Calculated properties

Calculations on Zn2HfSiO6 (R3) with DFT (PBEsol) yield an E$_{form}$ of -2.47 eV/atom. Calculations on tetragonal GaAl$_2$As$_3$ (I-4m2, tetragonal) (under biaxial strain of +2% in the (001) plane) with GFN1-xTB (tight binding) yield a volume per atom of 22.8 Å³/atom. Calculations on 8H-carborundum (under biaxial strain of +3% in the (0001) plane) with Tersoff (force field) yield a strain energy of 32.35 meV/atom and a mean biaxial stress (tension positive) of 15.77 GPa. With DFT (PBEsol), we obtain for tetragonal NaTi$_2$CAs (P4mm, tetragonal) a volume per atom of 19.0 Å³/atom. With DFT (PBEsol), we obtain for monoclinic Ti$_4$AlSiC$_2$ (Pm, monoclinic) an electronic density of states near the Fermi level (within about 0.2 eV) of 0.438 states/eV per atom. With DFT (PBEsol), we obtain for rhombohedral La$_4$Y$_2$O$_9$ (R3, rhombohedral) (under biaxial strain of -1% in the (0001) plane) a strain along the (0001) plane normal of 1.219 %. Calculations on tetragonal MnCoNi$_4$Al$_4$ (P4mm, tetragonal) ((001)-plane biaxial strain: +3%, cell clamped out of plane) with DFT (PBE) yield an electronic density of states near the Fermi level (within about 0.2 eV) of 0.529 states/eV per atom, a spin polarization near the Fermi level of -4.08 %, a maximum local spin moment of 3.365 μB, a strain energy of 21.56 meV/atom and a mean biaxial stress (tension positive) of 8.828 GPa. With revPBE+D3(BJ), we obtain for Li2HgI4 (I-4) a harmonic average of the effective mass of holes over crystal directions of 0.639 m₀, a G$_H$ of 5.56 GPa, an E$_{VRH}$ of 15.09 GPa, a second-order elastic constant C$_{11}$ of 21.85 GPa and a second-order elastic constant C$_{12}$ of 16.26 GPa. Calculations on Dy2La3CoPb3 (P63/mcm) with DFT (PBE) (remark: 4f levels left out) yield a calculated gap between occupied and unoccupied bands at the sampled k-points (may overestimate the band gap, reported as 0 below 0.1 eV) of 0.00 eV. Calculations on orthorhombic HfSi$_2$O$_6$ (C222, orthorhombic) with DFT (PBE) yield a m$_e$* of 0.59 m₀. With rev-vdW-DF2, we obtain for 1T-iridium ditelluride a calculated VBM–CBM gap of 0.00 eV. Experimentally, IrTe2 (C2/m) has a band gap of 0 eV (a metal, no gap). With DFT (PBEsol), we obtain for Cr4S3Se3 (R3) (+0.8% uniaxial strain along [0001]) a volume per atom of 17.1 Å³/atom. Calculations on orthorhombic Sb$_2$V$_2$P$_3$Cl$_3$ (Pmm2, orthorhombic) (at 1.5 GPa) with AM05 yield a calculated VBM–CBM gap of 0.00 eV. With PET-MAD-S 1.6 (machine-learned potential), we obtain for orthorhombic ordered W$_{0.75}$Mo$_{0.25}$O$_3$ (Amm2, orthorhombic) a volume per atom of 14.0 Å³/atom. Calculations on monoclinic TaNb$_7$C$_4$N$_4$ (C2, monoclinic) with DFT (PBEsol) yield an electronic density of states near the Fermi level (within about 0.4 eV) of 0.518 states/eV per atom. With PET-MAD-S 1.6 (machine-learned potential), we obtain for cubic elemental selenium (Pm-3m, cubic) a K$_0$ of 74 GPa. When Se (phase not stated) is measured, the bulk modulus is 9.1 GPa (measurement temperature between 1 and 300 K).